First-principles data

- (100)-oriented tetragonal La2Rh2Au surface in P4/mbm, film 7.4 angstroms in thickness: HSE06 hybrid DFT work function 2.49 eV
- tetragonal MoPd6Al in P4/mmm, W replacing Mo, 1-in-4 replacement: rMS-RPBEl (remark: doubtful: it includes the strain energy of another functional's geometry) substitution energy -0.04 eV
- tetragonal Zr2AgAl in I4/mmm: MACE-MPA-0 (machine-learned potential) elastic constant C44 73.91 GPa, Poisson's ratio (Hill average) 0.318, longitudinal speed of sound in a polycrystal 4.998 km/s, transverse speed of sound in a polycrystal 2.583 km/s, elastic Debye temperature 320.3 K
- (001)-oriented orthorhombic YAuSi surface in Pnma, film 3.9 angstroms in thickness: SevenNet-0 (machine-learned potential) surface energy 1.22 J/m2
- InGaAl6Sb8 in Cm: BEEF-vdW theoretical band gap 0.46 eV
- Mg6RhAg2 in P-3m1, neutral Rh-on-Ag antisite, 36-atom cell, from the pure elements: r2SCAN meta-GGA formation energy -0.83 eV
- (100)-oriented monoclinic Ti6Ni2N surface in C2/m, film 10.1 angstroms in thickness: GGA-PBEsol work function 4.61 eV
- (100)-oriented monoclinic Pt2Pd3Zn2 surface in C2/m, film 8.7 angstroms in thickness: GGA-PBEsol density of states within about 0.2 eV of the Fermi level 0.872 states/eV per atom
- rock-salt PbSe in Fm-3m, Si replacing Pb, 25% Si-doped: HSE06 hybrid DFT theoretical widest gap near the Fermi level 0.374 eV, theoretical gap between filled and empty levels 0.374 eV; vs observed: undoped PbSe (halite, Fm-3m): band gap 0.27 eV
- tetragonal CsCuBr3 in I4/mmm: TM (remark: doubtful: the gap is so narrow that the bands may be inverted) mean electron effective mass 0.23 m_e
- Zr4BTe4 in C2/m, P substituting for Te (4-fold site), 1 in 12: optPBE-vdW (remark: doubtful: it includes the strain energy of another functional's geometry) substitution energy 0.49 eV
- Co4Cu, (110) film, about 12 Å thick ({210} on the underlying cubic axes), with Pt for the outermost Co: PBEsol+DMFT theoretical band gap 0.00 eV
- trigonal CoAu2Ga2 in P3m1: BEEF-vdW net magnetic moment 0.18 μB/atom
- LaPdSn in Pnma, Ba substituting for La, 1 in 8: r²SCAN+SOC (remark: doubtful: it includes the strain energy of another functional's geometry) substitution energy 0.98 eV
- BeTlBr3 in C2/m, (001) surface, 5.4 Å film: r²SCAN+rVV10 ionization energy 6.89 eV
- η2-AlCu in C2/m: AM05 density of states within about 0.4 eV of the Fermi level 0.205 states/eV per atom
- Ag3NbS4 in P-43m: HSE06 hybrid DFT lattice constant a 6.122 Å
- (10-10)-oriented hexagonal Sc3RhNi2Sn3 surface in P-62m, film 12.6 angstroms in thickness: r2SCAN meta-GGA work function 3.77 eV
- cubic Sc3In in Pm-3m: GGA-PBEsol lattice constant a 4.462 Å; vs observed: a = 4.46 Å
- triclinic ScSe2 in P-1: HISS+SOC theoretical smallest direct gap 2.784 eV, hole mass (harmonic mean over directions) 0.439 m_e
- tetragonal ordered Ag2Te0.5Se2.5 in I4/m: LDA (VWN) theoretical band gap 0.00 eV
- BeP2 in P41212, (001) surface, 4.2 Å film: MGGAC electron affinity 3.87 eV
- K2IrF6 in P-3m1: r²SCAN+D3(BJ) largest spin moment on one atom 0.603 μB
- orthorhombic Sr2ZnP2 in Ibam: GGA-PBEsol volume 24.3 Å³/atom
- tetragonal ordered Sr2Sb0.5As0.5 in P4/mmm: WC density of states within about 0.4 eV of the Fermi level 0.966 states/eV per atom
- monoclinic AlB5N6 in C2, Ge replacing B (site 2 of 3), 1-in-20 replacement: r2SCAN meta-GGA lattice constant a 8.441 Å, lattice constant b 3.804 Å, lattice constant c 5.331 Å, mean distance from the doped site to its 4 nearest neighbours 1.845 Å, change in volume per atom 3.073 %
- kesterite-type Cu2ZnSnSe4, Ni replacing Cu (site 1 of 2), 1-in-8 replacement: GGA-PBEsol (remark: doubtful: the cell isn't fully relaxed) net spin moment of the cell 0.266 μB, largest spin moment on one atom 0.195 μB
- MgCu2SiSe4 in Pmn21: M08-SO theoretical widest gap near the Fermi level 4.289 eV, theoretical gap between filled and empty levels 4.289 eV
- monoclinic La6CN2O3 in C2/m, neutral La vacancy defect (next to 3 N and 3 O), 36-atom supercell: r2SCAN meta-GGA density of states within about 0.4 eV of the Fermi level 0.195 states/eV per atom
- (0001)-oriented hexagonal RhAl3 surface in P6_3/mmc, film 3.9 angstroms in thickness: PBEsol+DMFT largest lasting moment of a d shell in the paramagnet 0.095 μB, largest instantaneous moment of a d shell 1.122 μB, mass enhancement of the quasiparticles 1.036
- zircon-type LuVO4 in I41/amd, (100) surface, 10.5 Å film: r2SCAN meta-GGA surface energy 0.68 J/m2
- hexagonal Mg2PtAl in P6_3/mmc: EAM (force field) elastic constant C44 21.08 GPa, Poisson's ratio (Hill average) 0.380, longitudinal speed of sound in a polycrystal 3.524 km/s, transverse speed of sound in a polycrystal 1.548 km/s, elastic Debye temperature 191.5 K